Simulation summary

| Compound | Symmetry | Case | Theory | Result | expt. |
|---|---|---|---|---|---|
| PbV2O6 | C2/m | +1% biaxial strain in the (001) plane | rev-vdW-DF2 | a-axis lattice constant 15.86 Å; b lattice parameter 3.707 Å; lattice parameter c 9.433 Å; calculated density 5.165 g/cm^3; mean nearest-neighbour distance 1.807 Å; shortest V–neighbor distance in the first coordination shell 1.646 Å | unstrained PbV2O6 (Pnma): density 5.88 g/cm³ |
| sodium niobate | R3m | - | PBEsol | a-axis lattice constant 5.576 Å; lattice parameter c 6.879 Å; calculated density 4.408 g/cm^3; mean nearest-neighbour distance 2.023 Å; shortest Nb–neighbor distance in the first coordination shell 1.892 Å; first-shell Nb bond distance (max.) 2.075 Å | NaNbO3 (orthorhombic, Pbcm): density 4.55 g/cm³ |
| W3MoTeSe7 | Pm | -1.5% biaxial strain in the (001) plane | PBE+D3(BJ) | a-axis lattice constant 5.890 Å; b lattice parameter 3.249 Å; lattice parameter c 12.95 Å; calculated density 8.903 g/cm^3; mean nearest-neighbour distance 2.551 Å; shortest Se–neighbor distance in the first coordination shell 2.501 Å | - |
| Zn$_8$S$_7$Se | P3m1 | at 20 GPa | PBEsol | a-axis lattice constant 3.591 Å; lattice parameter c 23.57 Å; calculated density 5.213 g/cm^3; mean nearest-neighbour distance 2.195 Å; shortest Se–neighbor distance in the first coordination shell 2.273 Å; first-shell Se bond distance (max.) 2.289 Å | - |
| TiSiO4 | P2/c | at 16 GPa | PBEsol | a-axis lattice constant 5.082 Å; b lattice parameter 5.102 Å; lattice parameter c 4.941 Å; calculated density 4.198 g/cm^3; mean nearest-neighbour distance 1.774 Å; shortest O–neighbor distance in the first coordination shell 1.746 Å | - |
| Mg$_5$ZnO$_6$ | Cmmm | - | PBEsol | a-axis lattice constant 4.221 Å; b lattice parameter 12.67 Å; lattice parameter c 4.221 Å; calculated density 4.163 g/cm^3; mean nearest-neighbour distance 2.102 Å; shortest Zn–neighbor distance in the first coordination shell 2.110 Å | - |
| TiNbGeSi$_3$ | C2 | +0.5% uniaxial strain along [100] | PBEsol | a-axis lattice constant 4.849 Å; b lattice parameter 8.329 Å; lattice parameter c 4.946 Å; calculated density 5.671 g/cm^3; mean nearest-neighbour distance 2.557 Å; shortest Si–neighbor distance in the first coordination shell 2.541 Å | - |
| InGaSe$_2$ | Cm | - | rev-vdW-DF2 | a-axis lattice constant 33.55 Å; b lattice parameter 3.914 Å; lattice parameter c 6.789 Å; calculated density 5.211 g/cm^3; mean nearest-neighbour distance 2.551 Å; ∠(a, c) of the conventional cell 101.7 degrees | - |
| Al$_4$Sb$_3$As | Amm2 | +1.6% biaxial strain in the (001) plane | PBE | a-axis lattice constant 4.391 Å; b lattice parameter 8.781 Å; lattice parameter c 12.02 Å; calculated density 3.926 g/cm^3; mean nearest-neighbour distance 2.614 Å; shortest Al–neighbor distance in the first coordination shell 2.550 Å | - |
| CdZnO$_2$ | P3m1 | - | PBE | a-axis lattice constant 3.430 Å; lattice parameter c 5.678 Å; calculated density 6.021 g/cm^3; mean nearest-neighbour distance 2.044 Å; shortest Zn–neighbor distance in the first coordination shell 1.967 Å; first-shell Zn bond distance (max.) 2.064 Å | - |
| Hf$_3$ZrO$_8$ | Amm2 | +0.8% uniaxial strain along [100] | PBEsol | a-axis lattice constant 3.601 Å; b lattice parameter 7.109 Å; lattice parameter c 10.29 Å; calculated density 9.517 g/cm^3; mean nearest-neighbour distance 2.073 Å; shortest Zr–neighbor distance in the first coordination shell 2.067 Å | - |
| ReMoO$_6$ | P4/mmm | -1% biaxial strain in the (001) plane | LDA | a-axis lattice constant 5.240 Å; lattice parameter c 3.746 Å; calculated density 6.106 g/cm^3; mean nearest-neighbour distance 1.848 Å; first-shell Re bond distance (max.) 1.873 Å; relative change in the (001) interplanar spacing 0.165 % | - |
| Pb$_2$TaTiO$_6$ | Fm$\bar{3}$m | - | PBEsol | a-axis lattice constant 7.972 Å; calculated density 9.691 g/cm^3; mean nearest-neighbour distance 2.154 Å | - |
| SnGeSb$_4$Te$_8$ | P2/m | +0.75% uniaxial strain along [100] | rev-vdW-DF2 | a-axis lattice constant 7.577 Å; b lattice parameter 4.319 Å; lattice parameter c 13.90 Å; calculated density 6.302 g/cm^3; mean nearest-neighbour distance 3.034 Å; shortest Sb–neighbor distance in the first coordination shell 3.018 Å | - |
| WMoSi4 | C2/m | +2.25% biaxial strain in the (001) plane | PBE | a-axis lattice constant 8.705 Å; b lattice parameter 3.298 Å; lattice parameter c 6.416 Å; calculated density 7.674 g/cm^3; mean nearest-neighbour distance 2.636 Å; shortest W–neighbor distance in the first coordination shell 2.638 Å | - |
| In$_4$GaAlAs$_6$ | Cm | at 4 GPa | r2SCAN | a-axis lattice constant 18.07 Å; b lattice parameter 4.133 Å; lattice parameter c 8.265 Å; calculated density 5.557 g/cm^3; mean nearest-neighbour distance 2.509 Å; shortest In–neighbor distance in the first coordination shell 2.575 Å | - |
| zinc-blende SiGe | F$\bar{4}$3m | at 6 GPa | LDA | a-axis lattice constant 5.385 Å; calculated density 4.285 g/cm^3; mean nearest-neighbour distance 2.332 Å; shortest Si–neighbor distance in the first coordination shell 2.332 Å; first-shell Si bond distance (max.) 2.332 Å; volumetric strain -5.955 % | - |
| BaTiO3 | Amm2 | - | PBEsol | a-axis lattice constant 3.961 Å; b lattice parameter 5.684 Å; lattice parameter c 5.707 Å; calculated density 6.028 g/cm^3; mean nearest-neighbour distance 2.071 Å; shortest O–neighbor distance in the first coordination shell 1.867 Å | a = 3.99, b = 5.669, c = 5.682 Å (diffraction, on the paper's own axes); BaTiO3 (tetragonal, P4mm): density 6000 kg/m³ |
| LaBiAl2O6 | P4/nbm | - | PBEsol | a-axis lattice constant 5.317 Å; lattice parameter c 7.593 Å; calculated density 7.703 g/cm^3; mean nearest-neighbour distance 2.013 Å | - |
| Tl5VO5 | C2/m | - | PBE+U | a-axis lattice constant 13.88 Å; b lattice parameter 3.823 Å; lattice parameter c 8.861 Å; ∠(a, c) of the conventional cell 111.9 degrees | - |
| Ba$_3$Ti$_2$SnO$_9$ | Pmm2 | +0.8% uniaxial strain along [100] | PBE | a-axis lattice constant 4.109 Å; b lattice parameter 12.13 Å; lattice parameter c 4.188 Å; calculated density 6.126 g/cm^3; mean nearest-neighbour distance 2.137 Å; shortest Sn–neighbor distance in the first coordination shell 2.055 Å | - |
| In$_2$SbBi | P4mm | at 1.5 GPa | PBE+D3(BJ) | a-axis lattice constant 4.853 Å; lattice parameter c 4.679 Å; calculated density 8.445 g/cm^3; mean nearest-neighbour distance 3.062 Å; shortest Bi–neighbor distance in the first coordination shell 3.101 Å; first-shell Bi bond distance (max.) 3.101 Å | - |
| WMo$_3$S$_8$ | Imm2 | - | PBE+D3(BJ) | a-axis lattice constant 3.150 Å; b lattice parameter 24.16 Å; lattice parameter c 5.456 Å; calculated density 5.824 g/cm^3; mean nearest-neighbour distance 2.400 Å; shortest W–neighbor distance in the first coordination shell 2.399 Å | - |
| Mg$_3$Zn$_2$O$_5$ | R$\bar{3}$m | - | PBE | a-axis lattice constant 3.031 Å; lattice parameter c 37.09 Å; calculated density 4.788 g/cm^3; mean nearest-neighbour distance 2.135 Å; shortest Mg–neighbor distance in the first coordination shell 2.119 Å; first-shell Mg bond distance (max.) 2.137 Å | - |
| Hf3VS8 | P2/m | +2% uniaxial strain along [010] | PBE+D3(BJ) | a-axis lattice constant 6.085 Å; b lattice parameter 3.591 Å; lattice parameter c 11.32 Å; calculated density 5.660 g/cm^3; mean nearest-neighbour distance 2.482 Å; shortest V–neighbor distance in the first coordination shell 2.417 Å | - |
| Sr2AsF | P4/mmm | -2% biaxial strain in the (001) plane | PBEsol | a-axis lattice constant 4.898 Å; lattice parameter c 4.098 Å; calculated density 4.547 g/cm^3; mean nearest-neighbour distance 2.635 Å; shortest As–neighbor distance in the first coordination shell 3.193 Å; first-shell As bond distance (max.) 3.193 Å | - |
| GeSi$_3$ | P3m1 | - | LDA | a-axis lattice constant 3.842 Å; lattice parameter c 6.350 Å; calculated density 3.208 g/cm^3; mean nearest-neighbour distance 2.355 Å; shortest Ge–neighbor distance in the first coordination shell 2.367 Å; first-shell Ge bond distance (max.) 2.396 Å | - |
| GeTiCSn | Pmm2 | -0.5% biaxial strain in the (001) plane | PBE | a-axis lattice constant 3.441 Å; b lattice parameter 3.470 Å; lattice parameter c 6.560 Å; calculated density 5.325 g/cm^3; mean nearest-neighbour distance 2.222 Å; shortest C–neighbor distance in the first coordination shell 2.020 Å | - |
| Si$_3$CO$_8$ | C2 | - | PBEsol | a-axis lattice constant 6.569 Å; b lattice parameter 6.560 Å; lattice parameter c 6.519 Å; calculated density 2.651 g/cm^3; mean nearest-neighbour distance 1.522 Å; ∠(a, c) of the conventional cell 90.32 degrees | - |
| Ti$_4$GeSi$_7$ | C2 | +2% uniaxial strain along [001] | r2SCAN | a-axis lattice constant 8.520 Å; b lattice parameter 8.279 Å; lattice parameter c 4.906 Å; calculated density 4.421 g/cm^3; mean nearest-neighbour distance 2.535 Å; shortest Si–neighbor distance in the first coordination shell 2.502 Å | - |
| Mo3Se5Te | - | sheet | r2SCAN | a-axis lattice constant 3.359 Å; b lattice parameter 17.42 Å; mean nearest-neighbour distance 2.551 Å; thickness d from the bottommost to the topmost atom 3.558 Å | - |
| TaSiC$_2$ | P6$_3$mc | +3% uniaxial strain along [1-100] | PBE | a-axis lattice constant 3.280 Å; lattice parameter c 11.06 Å; calculated density 7.651 g/cm^3; mean nearest-neighbour distance 1.973 Å; shortest Si–neighbor distance in the first coordination shell 1.944 Å; first-shell Si bond distance (max.) 1.983 Å | - |